We ran DFT-PBEsol on CLi in Immm (-1.2% equibiaxial strain in (001)) and found that its a-axis lattice constant is 3.530 angstrom, its unit-cell parameter b is 4.750 angstrom, its unit cell dimension c is 5.330 angstrom, its mass per unit volume is 1.408 g/cm3, its average distance from each atom to its closest neighbor is 1.709 angstrom and its shortest C–neighbor distance in the first coordination shell is 1.257 angstrom. Experimentally, CLi (Immm) has a = 3.652, b = 4.831, c = 5.434 Å (diffraction, on the paper's own axes). Experimentally, unstrained CLi (orthorhombic, Immm) has a density of 1.3 g/cm³.
We ran PBE+D3(BJ) on 1T-TiSe2 in P-3m1 and found that its a-axis lattice constant is 3.481 angstrom, its unit cell dimension c is 5.857 angstrom, its mass per unit volume is 5.559 g/cm3, its average distance from each atom to its closest neighbor is 2.541 angstrom, its shortest Se–neighbor distance in the first coordination shell is 2.541 angstrom and its longest Se bond length in the first coordination shell is 2.541 angstrom. Experiment gives TiSe2 (P-3m1) a = 3.53, c = 6 Å (CdI2 type) and a density of 5.26 g/cm³ (hexagonal).
When Al₁₀NbW in P312 is calculated with DFT-PBE, the a-axis lattice constant is 4.956 angstrom, the unit cell dimension c is 8.978 angstrom, the mass per unit volume is 4.752 g/cm3, the average distance from each atom to its closest neighbor is 2.774 angstrom, the shortest Nb–neighbor distance in the first coordination shell is 2.806 angstrom and the longest Nb bond length in the first coordination shell is 2.862 angstrom.
We ran DFT-PBEsol on S₄SnTi in Imma (under 3 GPa pressure) and found that its a-axis lattice constant is 6.738 angstrom, its unit-cell parameter b is 7.145 angstrom, its unit cell dimension c is 9.911 angstrom, its mass per unit volume is 4.104 g/cm3, its average distance from each atom to its closest neighbor is 2.439 angstrom and its shortest Sn–neighbor distance in the first coordination shell is 2.520 angstrom.
When HfTi3O8 in P2/m (-0.5% biaxial strain in the (001) plane) is calculated with DFT-PBEsol, the a-axis lattice constant is 4.616 angstrom, the unit-cell parameter b is 3.004 angstrom, the unit cell dimension c is 9.345 angstrom, the mass per unit volume is 5.768 g/cm3, the average distance from each atom to its closest neighbor is 1.967 angstrom and the shortest Hf–neighbor distance in the first coordination shell is 2.034 angstrom.
When Ge₂IrPt in Pmn2₁ (-1.6% equibiaxial strain in (001)) is calculated with DFT-r2SCAN, the a-axis lattice constant is 3.623 angstrom, the unit-cell parameter b is 5.463 angstrom, the unit cell dimension c is 6.340 angstrom, the mass per unit volume is 14.10 g/cm3, the average distance from each atom to its closest neighbor is 2.466 angstrom and the shortest Ir–neighbor distance in the first coordination shell is 2.480 angstrom.
When Fe4RhCo3 in P4/mmm is calculated with DFT-PBEsol, the a-axis lattice constant is 4.014 angstrom, the unit cell dimension c is 5.728 angstrom, the mass per unit volume is 9.051 g/cm3, the average distance from each atom to its closest neighbor is 2.449 angstrom, the shortest Fe–neighbor distance in the first coordination shell is 2.431 angstrom and the longest Fe bond length in the first coordination shell is 2.983 angstrom.
When AlGa₄InP₆ in R3 is calculated with DFT-PBEsol, the a-axis lattice constant is 6.734 angstrom, the unit cell dimension c is 19.22 angstrom, the mass per unit volume is 4.003 g/cm3 and the average distance from each atom to its closest neighbor is 2.370 angstrom.
We ran DFT-PBE on CuKS₃Zr in Cmcm (+2% equibiaxial strain in (100)) and found that its a-axis lattice constant is 3.746 angstrom, its unit-cell parameter b is 14.63 angstrom, its unit cell dimension c is 10.02 angstrom, its mass per unit volume is 3.507 g/cm3, its average distance from each atom to its closest neighbor is 2.519 angstrom and its shortest S–neighbor distance in the first coordination shell is 2.308 angstrom. Experimentally, CuKS3Zr (Cmcm) has a = 3.73, b = 13.915, c = 9.754 Å (single crystal, 113 K, single-crystal X-ray diffraction, on the paper's own axes).
When Cd₃Se₂SnTe₂ in P4mm is calculated with rev-vdW-DF2, the a-axis lattice constant is 4.227 angstrom, the unit cell dimension c is 11.92 angstrom, the mass per unit volume is 6.774 g/cm3, the average distance from each atom to its closest neighbor is 2.884 angstrom, the shortest Se–neighbor distance in the first coordination shell is 2.829 angstrom and the longest Se bond length in the first coordination shell is 2.989 angstrom.
When ordered Cu₃Al₀.₅Ga₀.₅ in Pmm2 (under 10 GPa pressure) is calculated with DFT-PBEsol, the a-axis lattice constant is 4.108 angstrom, the unit-cell parameter b is 5.054 angstrom, the unit cell dimension c is 4.370 angstrom, the mass per unit volume is 8.748 g/cm3, the average distance from each atom to its closest neighbor is 2.513 angstrom and the shortest Cu–neighbor distance in the first coordination shell is 2.511 angstrom.
When a free-standing 2D crystal of In₃SSe₂ is calculated with DFT-r2SCAN, the a-axis lattice constant is 3.985 angstrom, the unit-cell parameter b is 20.69 angstrom, the average distance from each atom to its closest neighbor is 2.600 angstrom, the thickness excluding van der Waals radii is 5.399 angstrom, the shortest In–neighbor distance in the first coordination shell is 2.538 angstrom and the longest In bond length in the first coordination shell is 2.800 angstrom.
When stishovite (O₂Si) is calculated with DFT-PBE, the a-axis lattice constant is 4.234 angstrom, the unit cell dimension c is 2.693 angstrom, the mass per unit volume is 4.133 g/cm3, the average distance from each atom to its closest neighbor is 1.775 angstrom, the shortest Si–neighbor distance in the first coordination shell is 1.775 angstrom and the longest Si bond length in the first coordination shell is 1.837 angstrom. In experiments on it, a = 4.18, c = 2.668 Å (rutile type, single crystal, single-crystal XRD) and the density is 4.287 g/cm³ (stishovite, X-ray density).
When Al8BC5 in R-3m (-1.6% uniaxial strain along [0001]) is calculated with DFT-PBEsol, the a-axis lattice constant is 3.376 angstrom, the unit cell dimension c is 49.74 angstrom, the mass per unit volume is 2.909 g/cm3, the average distance from each atom to its closest neighbor is 1.976 angstrom, the shortest C–neighbor distance in the first coordination shell is 1.907 angstrom and the longest C bond length in the first coordination shell is 2.181 angstrom.
When In4PBi3 in Amm2 is calculated with DFT (LDA) (remark: doubtful), the a-axis lattice constant is 4.376 angstrom, the unit-cell parameter b is 10.87 angstrom and the longest P bond length in the first coordination shell is 2.963 angstrom.
When Bi4Sb2Te9 in C2/m (-1.5% uniaxial strain along [010]) is calculated with PBE+D3(BJ), the a-axis lattice constant is 20.38 angstrom, the unit-cell parameter b is 4.282 angstrom, the unit cell dimension c is 14.35 angstrom, the mass per unit volume is 7.526 g/cm3, the average distance from each atom to its closest neighbor is 3.060 angstrom and the shortest Te–neighbor distance in the first coordination shell is 2.999 angstrom.
When ZnSn2GeO4 in Cm (at 8 GPa) is calculated with rev-vdW-DF2, the a-axis lattice constant is 4.646 angstrom, the unit-cell parameter b is 4.441 angstrom, the unit cell dimension c is 10.72 angstrom, the mass per unit volume is 6.814 g/cm3, the average distance from each atom to its closest neighbor is 2.026 angstrom and the shortest Sn–neighbor distance in the first coordination shell is 2.071 angstrom.
We ran DFT-PBEsol on ordered Hf₀.₅Ti₀.₅CuGe in I4mm (+2.4% equibiaxial strain in (110)) and found that its a-axis lattice constant is 3.713 angstrom, its unit cell dimension c is 13.54 angstrom, its mass per unit volume is 8.879 g/cm3, its average distance from each atom to its closest neighbor is 2.576 angstrom, its shortest Cu–neighbor distance in the first coordination shell is 2.536 angstrom and its longest Cu bond length in the first coordination shell is 2.986 angstrom.
We ran DFT-PBEsol on CoNiPt₂ in P3m1 and found that its a-axis lattice constant is 2.664 angstrom, its unit cell dimension c is 8.519 angstrom, its mass per unit volume is 16.11 g/cm3, its average distance from each atom to its closest neighbor is 2.507 angstrom, its shortest Pt–neighbor distance in the first coordination shell is 2.596 angstrom and its longest Pt bond length in the first coordination shell is 2.896 angstrom.
When ordered Ba₀.₅Ca₀.₅TiO₃ in I-42m is calculated with DFT-PBEsol, the a-axis lattice constant is 5.490 angstrom, the unit cell dimension c is 7.870 angstrom, the mass per unit volume is 5.168 g/cm3, the average distance from each atom to its closest neighbor is 2.088 angstrom, the shortest O–neighbor distance in the first coordination shell is 1.964 angstrom and the longest O bond length in the first coordination shell is 1.968 angstrom.
When ordered Cd₀.₅Zn₀.₅S in P3m1 (uniaxial strain ∥ [11-20]: +2%) is calculated with DFT-PBE, the a-axis lattice constant is 4.002 angstrom, the unit cell dimension c is 6.602 angstrom, the mass per unit volume is 4.327 g/cm3, the average distance from each atom to its closest neighbor is 2.411 angstrom, the shortest Zn–neighbor distance in the first coordination shell is 2.352 angstrom and the longest Zn bond length in the first coordination shell is 2.440 angstrom.
When PtRuS₄ in Cmmm is calculated with DFT-PBEsol, the a-axis lattice constant is 7.500 angstrom, the unit-cell parameter b is 7.549 angstrom, the unit cell dimension c is 3.708 angstrom, the mass per unit volume is 6.714 g/cm3, the average distance from each atom to its closest neighbor is 2.316 angstrom and the shortest Ru–neighbor distance in the first coordination shell is 2.300 angstrom.
We ran DFT-PBE on AuNa₂NbO₄ in P-6m2 and found that its a-axis lattice constant is 3.635 angstrom, its unit cell dimension c is 10.81 angstrom, its mass per unit volume is 5.366 g/cm3 and its average distance from each atom to its closest neighbor is 2.072 angstrom.
We ran DFT (LDA) on LaLiO₇Sb₂ in I-4m2 (-3% equibiaxial strain in (001)) and found that its a-axis lattice constant is 3.758 angstrom, its unit cell dimension c is 20.26 angstrom, its mass per unit volume is 5.820 g/cm3, its average distance from each atom to its closest neighbor is 2.023 angstrom, its shortest La–neighbor distance in the first coordination shell is 2.568 angstrom and its longest La bond length in the first coordination shell is 2.657 angstrom.